When a nanosheet of aluminum monosulfide (constrained to the GaS lattice) is calculated with HSE06@PBE, the calculated E$_g$ is 2.92 eV.
We ran HSEsol on SrTiO3 [Amm2] (at 4.5 GPa) and found that its calculated E$_g$ is 3.27 eV. As measured, SrTiO3 (perovskite, Pm-3m) at ambient pressure has a band gap of 3.3 eV.
When lithium hexafluoroplatinate(IV) [P4$_2$/mnm] (ε$_{biax}$ = +3% in the (001) plane, all other strains zero) is calculated with PBE, the calculated E$_g$ is 2.23 eV.
When Mg3ZnO4 [P3m1] is calculated with PBE, the calculated E$_g$ is 2.11 eV.
When TiTaAlC [P$\bar{3}$m1] (ordering with P$\bar{3}$m1 symmetry, 17% of pairs unlike) is calculated with r²SCAN, the calculated E$_g$ is 0.00 eV.
We ran PBE on ordered Ga$_{0.4}$Al$_{0.6}$Sb [I$\bar{4}$m2] (under 6 GPa pressure) and found that its calculated E$_g$ is 0.82 eV.
We ran r2SCANh on chalcopyrite-type zinc tin antimonide (under 4 GPa pressure) and found that its calculated E$_g$ is 0.92 eV. In experiments on ZnSnSb2 (chalcopyrite, I-42d) at ambient pressure, the band gap is 0.4 eV.
When MgCd3Sn2O6 [P3m1] (on the lattice of MgCd3Zn2O6) is calculated with HSEsol, the calculated E$_g$ is 0.00 eV.